When Ga3In4As6Sb [#160] is calculated with SevenNet-l3i5 (machine-learned potential), the G_VRH is 22.02 GPa, the Hill Young's modulus EH is 57.15 GPa, the stiffness matrix element C11 is 77.85 GPa, the stiffness matrix element C12 is 32.10 GPa, the stiffness matrix element C13 is 29.73 GPa and the stiffness matrix element C33 is 85.55 GPa.
We ran WC on InAl3SbAs3 [P3m1] and found that its hole conductivity effective mass (directional harmonic mean) is 0.189 m_e.
We ran OFR2 on MgHg3S4 [R3m] (remark: doubtful: the gap is so narrow that the bands may be crossed or inverted) and found that its calculated smallest direct gap is 0.094 eV.
When SnAg3Pt4 [#139] (+2.4% equibiaxial strain in (110)) is calculated with DFT (PBEsol), the volume is 16.5 Å^3/atom.
We ran DFT (PBEsol) on ordered Ba0.5Sr0.5PF5 [#44] (remark: doubtful: it relaxed to a cell whose proportions differ from the given one's by over 8%) and found that its volume is 16.4 Å^3/atom.
When CO2 [#60] is calculated with r²SCAN+D3(BJ) (remark: without LO-TO splitting), the highest-frequency Γ mode without LO–TO splitting is 2402 cm^-1. In experiments on CO2 (alpha-CO2 (cubic), Pa-3), the highest zone-centre phonon is 2344 cm⁻¹ (film, 65 K, infrared transmission spectroscopy).
When TiCu2F6 [#162] is calculated with PET-MAD-S 1.6+D3(BJ) (machine-learned potential), the enthalpy of formation is -2.53 eV atom⁻¹.
When Pt10CdIn [Cmmm] (-0.8% biaxial strain in the (001) plane) is calculated with DFT (PBEsol), the volume is 15.5 Å^3/atom.
When SnPb5S5Se [#6] is calculated with HSE06 hybrid DFT (remark: doubtful: the cell may not be fully relaxed), the minimum first-shell coordination distance d_min of Se is 3.011 angstrom and the maximum distance from Se to its first-shell neighbors is 3.058 angstrom.
We ran HSE06 hybrid DFT on LiGe2 [#166] (remark: doubtful: it includes the strain energy of another functional's geometry) and found that its enthalpy of formation is -0.09 eV atom⁻¹.
We ran DFT-LDA on Co4Y3As4 [#71] and found that its calculated Eg is 0.00 eV.
When Ni4PdCo2Fe [#115] is calculated with DFT (PBEsol), the magnetic moment per atom is 1.12 μB per atom.
We ran DFT (PBEsol) on covellite CuS and found that its volume is 16.4 Å^3/atom. In experiments on CuS (P63/mmc), the volume is 17.04 Å³/atom (diffraction).
When ZnSc2GdN [#123] is calculated with HISS, the lowest q = 0 optical phonon frequency ν_opt (minus sign if imaginary) is 89.09 cm^-1.
When a sheet of Hf4ZrSe10 (+0.75% biaxial strain in its plane) is calculated with HISS+SOC, the calculated Eg is 1.58 eV.
We ran DFT (PBEsol) on CaNaP [#216] (remark: without LO-TO splitting) and found that its highest-frequency Γ mode without LO–TO splitting is 234 cm^-1.
We ran PET-OMat-S (machine-learned potential) on ordered K0.75Na0.25NbO3 [#229] (-2.4% equibiaxial strain in (111)) and found that its strain energy Es is 14.66 meV per atom and its average in-plane stress (tensile positive) is -7.506 GPa.
We ran r2SCAN meta-GGA on InAl4As4Sb [I-4m2] (at 4 GPa) and found that its lattice parameter a is 4.073 angstrom, its c is 28.79 angstrom, its density is 4.480 g/cm³, its average nearest-neighbour interatomic distance is 2.465 angstrom, its minimum first-shell coordination distance d_min of In is 2.578 angstrom and its maximum distance from In to its first-shell neighbors is 2.578 angstrom.
When C10H8Cl2CuI2N2 [#2] (+1% uniaxial strain parallel to [100]) is calculated with r²SCAN+D3(BJ), the volume is 13.5 Å^3/atom. When unstrained C10H8Cl2CuI2N2 (P-1) is measured, the volume is 13.66 Å³/atom (120 K, diffraction).
When Ru2CeAs2 [#139] is calculated with DFT-LDA, the volume is 17.2 Å^3/atom.
When NiPdPtSi3 [#6] is calculated with r²SCAN+rVV10, the DOS within ~0.4 eV of EF is 0.253 states/eV per atom.
When Ag2InSb [#11] is calculated with PET-OMat-S (machine-learned potential), the volume is 22.6 Å^3/atom.
When NiTa6As2 [#189] is calculated with HISS, the calculated Eg is 0.00 eV.
We ran PET-OMat-S (machine-learned potential) on In2AgAuNi [#156] and found that its incompressibility is 85 GPa.
When V2ZrSeS5 [#8] is calculated with r²SCAN+rVV10, the DOS within ~0.2 eV of EF is 0.408 states/eV per atom, the spin polarisation in the vicinity of the Fermi level is 86.42 % and the maximum local spin moment is 1.252 μB.
When quaternary Heusler SnCoRhMn is calculated with SOGGA11, the magnetic moment per atom is 1.26 μB per atom. Experimentally, it has a saturation moment per atom of 1.208 μB (5 K, SQUID magnetometry).
We ran mBEEF on PtCo3Ir [#160] and found that its DOS within ~0.2 eV of EF is 0.973 states/eV per atom, its spin polarisation in the vicinity of the Fermi level is -45.71 % and its maximum local spin moment is 2.009 μB.
When ordered Si0.5Sn0.5 [#194] is calculated with r2SCAN meta-GGA, the DOS within ~0.2 eV of EF is 0.484 states/eV per atom, the average band velocity magnitude at EF is 10.88 10⁵ m/s and the energy per atom referenced to the P3m1 structure is 347.3 meV per atom.
When Si5Ge6C [P3m1] is calculated with GFN1-xTB (tight binding), the volume is 21.5 Å^3/atom.
We ran GLLB-SC on ordered In0.5Ga0.5P [#156] (-3% equibiaxial strain in (0001)) and found that its hole conductivity effective mass (directional harmonic mean) is 0.313 m_e.
When Ca3PClBr2 [#123] (in the Ca3AsClBr2 lattice) is calculated with optB88-vdW, the electron effective mass m* is 0.42 m_e.
When Ni4PtCoMn4 [#83] is calculated with DFT (PBEsol) (remark: not the ground state), the magnetic moment per atom is 1.59 μB per atom.